Formula  Space group  System  Theory  Remark  Result  expt.
Bi2ZrWO8  C2  -2.4% biaxial strain in the (010) plane  DFT (PBE)  -  directional harmonic mean hole mass ⟨1/m_h*⟩⁻¹ 0.632 m₀  -
Li2Fe3TeO8  P63mc, hexagonal  under biaxial strain of +1.5% in the (0001) plane  MACE-MPA-0 (machine-learned potential)  -  volume per atom 11 A^3/atom  -
ordered Ga0.5Al1.5BN3  P3m1, trigonal  -  DFT (PBE)  -  volume per atom 9 A^3/atom  -
ZrTaC2  P4/mmm, tetragonal  -  rSCAN  -  mean density of states in a window of roughly ±0.2 eV centred on E_F 0.268 states/eV per atom; average electron speed at the Fermi level 7.949 10⁵ m/s  -
ordered MoS1.5Se0.5  Pmn21, orthorhombic  under biaxial strain of +3% in the (010) plane  GFN1-xTB (tight binding)  doubtful: it relaxed to a cell whose proportions differ from the given one's by over 8%  elastic strain energy 17.52 meV/atom; average in-plane stress (σ_xx + σ_yy)/2 (tensile > 0) 4.845 GPa  -
Ca4PdO6  R-3c, rhombohedral  -  r2SCAN meta-GGA  doubtful  directional harmonic mean hole mass ⟨1/m_h*⟩⁻¹ 1.948 m₀  -
monoclinic tungstia  P21/c, monoclinic  -  DFT (PBEsol)  -  lattice parameter a 7.618 Å; lattice constant b 7.501 Å; lattice parameter c 7.699 Å; density ρ 7.001 g/cm^3; mean nearest-neighbor separation 1.809 Å; interaxial angle β in the conventional cell 90.37 °  a = 7.297, b = 7.528, c = 7.68 Å (monoclinic, powder, P21/n setting, XRD Rietveld refinement, on the paper's own axes), density = 7.16 g/cm³ (specific gravity)
In5N2P2As  I-4m2, tetragonal  under biaxial strain of -2% in the (001) plane  DFT (PBEsol)  -  elastic strain energy 5.501 meV/atom; average in-plane stress (σ_xx + σ_yy)/2 (tensile > 0) -1.950 GPa  -